At the r2SCAN+D3(BJ)+SOC level, Pt5SSe8Te (space group P3m1) shows an electronic DOS in a window of about ±0.4 eV centered on the Fermi energy of 0.252 states/eV per atom.

According to r2SCAN, a neutral native Y interstitial in Y₂La₉Ca (space group P4/mmm, tetragonal) (24-atom cell) has an electronic DOS in a window of about ±0.4 eV centered on the Fermi energy of 1.219 states/eV per atom.

According to r2SCAN, the (100) surface of BaCu2GaS4 (space group I-42m) (9.5 Å film) has an average nearest-neighbour interatomic distance of 2.355 Å and a shortest interatomic distance d_min of 2.196 Å.

At the MACE-MPA-0 (machine-learned potential) level, Ti-site Mg (site 3 of 3) in Al₂Ti₃HfC₂ (space group P3m1, trigonal) (1 in 12) shows a ΔE_sub of 2.12 eV.

According to HSE06, the (112̄0) facet of ZnLaAsN (space group R3m, rhombohedral) (4.0 Å film) (remark: doubtful: it includes the strain energy of another functional's geometry) has a surface energy σ of 0.75 J/m2.

According to r2SCAN+rVV10, GeBi₂Te₄ (space group R3̄m, rhombohedral) has an a-axis lattice constant of 4.330 Å and a unit-cell parameter c of 42.08 Å. Measurements on it find a = 4.328, c = 41.358 Å (powder XRD).

According to WC, the (110) surface of Rb2Ni3S4 (space group Fmmm) (5.0 Å film) has an electron affinity of 2.56 eV.

According to EAM (force field), W₆Mo₂Ta (space group Imm2, orthorhombic) has a shear sound speed (polycrystalline) of 2.830 km s⁻¹ and a Debye temperature from elastic constants of 372.7 K.

According to r2SCAN, the (100) facet of Zr₅HfC₄ (space group C2/m, monoclinic) (20.8 Å film) has a calculated band gap E_g of 0.00 eV.

According to r2SCAN, a neutral vacant Mo site in MoW₃Ge₄Si₄ (space group P4mm, tetragonal) (48-atom cell) has an electronic DOS in a window of about ±0.4 eV centered on the Fermi energy of 0.187 states/eV per atom.

At the PBEsol level, the (111) surface of Fe3As (space group Pm-3m) (4.1 Å film) shows a magnetic moment per atom of 1.61 μ_B/atom.

At the PET-OMat-S (machine-learned potential) level, TiAuAl2 (space group P4/mmm) shows a bulk modulus B of 121 GPa.